{"formula": "Ni2In-type FeNiGe", "xc": "PBEsol", "remark": "not the ground state", "cell volume per atom [Å³/atom]": 11.7}
{"formula": "Ca2Au3InGa4", "sg": "#115", "case": "Cd replacing Ga (CdGa) (site 1 of 3), 25% Cd", "xc": "r2SCAN", "length of lattice vector a [Å]": 4.272, "lattice parameter c [Å]": 11.75, "average distance from the dopant site to its 4 nearest neighbors [Å]": 2.750, "volumetric strain based on volume per atom [%]": 3.585}
{"formula": "LiBeN", "sg": "P21/c", "case": "(001) surface, 9.4 Å film", "xc": "HSE06", "ionization potential [eV]": 5.71}
{"formula": "Tl2ZrF6", "sg": "P-3m1", "case": "Cd substituting for Tl, 1 in 6", "xc": "PBEsol", "substitutional energy [eV]": 1.77}
{"formula": "ordered PbSe0.5Te0.5 (100)", "sg": "#59", "case": "8.8 Å film", "xc": "HSE12", "ionization potential [eV]": 4.98}
{"formula": "BeSe (beryllium selenide)", "sg": "#164", "case": "S replacing Se (SSe), 1 in 18", "xc": "HSE06+D3(BJ)", "calculated largest spacing between adjacent energy levels near the Fermi level [eV]": 3.826, "calculated electronic gap between occupied and empty levels [eV]": 3.826, "observed": "undoped BeSe (F-43m): band gap 4.0 eV"}
{"formula": "Cd2SnO4", "sg": "Pbam", "xc": "HISS", "calculated largest spacing between adjacent energy levels near the Fermi level [eV]": 3.168, "calculated electronic gap between occupied and empty levels [eV]": 3.168}
{"formula": "CoPt", "sg": "P-3m1", "xc": "PBEsol", "second-order elastic constant C12 [GPa]": 183.0, "second-order elastic constant C13 [GPa]": 157.6, "second-order elastic constant C33 [GPa]": 399.5, "second-order elastic constant C44 [GPa]": 50.33, "maximum local spin moment [Bohr magnetons]": 1.890, "Voigt-Reuss-Hill Poisson ratio ν_VRH": 0.339, "observed": "CoPt (P4/mmm): ordered moment 1.7 μB (powder, for Co, neutron diffraction)"}
{"formula": "ScAgGa", "sg": "#189", "xc": "HSE06", "DOS near EF (about ±0.2 eV) [states/eV per atom]": 0.241}
{"formula": "TiRh5Zn2 (100)", "sg": "#139", "case": "7.8 Å film", "xc": "LDA", "calculated bandgap energy [eV]": 0.00}
{"formula": "Cu2GeSe3 (copper germanium selenide)", "sg": "#36", "case": "(110) face, 11.7 Å film", "xc": "OFR2", "remark": "doubtful: it includes the strain energy of another functional's geometry", "surface energy per unit area [J m⁻²]": 0.37}
{"formula": "Ga3Al3P4As2", "sg": "#115", "xc": "HSE06", "calculated largest spacing between adjacent energy levels near the Fermi level [eV]": 2.094, "calculated electronic gap between occupied and empty levels [eV]": 2.094}
{"formula": "ZrNiSi (001)", "sg": "#129", "case": "6.3 Å film", "xc": "r2SCAN", "DOS near EF (about ±0.2 eV) [states/eV per atom]": 0.457}
{"formula": "Ti5Pt5Ge2Si3", "sg": "Imm2", "case": "Hf substituting for Ti (site 1 of 3), 10% Hf", "xc": "HSE06", "length of lattice vector a [Å]": 4.173, "lattice parameter b [Å]": 20.86, "lattice parameter c [Å]": 5.909, "average distance from the dopant site to its 4 nearest neighbors [Å]": 2.609, "volumetric strain based on volume per atom [%]": 1.168}
{"formula": "Bi3SbS6", "case": "(110) film, about 8 Å thick (on the ordered crystal's own axes)", "xc": "PBEsol", "calculated bandgap energy [eV]": 0.78}
{"formula": "TiAl2", "sg": "#12", "case": "Pb replacing Ti (PbTi), 1 in 18", "xc": "rMS-RPBEl", "DOS near EF (about ±0.4 eV) [states/eV per atom]": 0.483}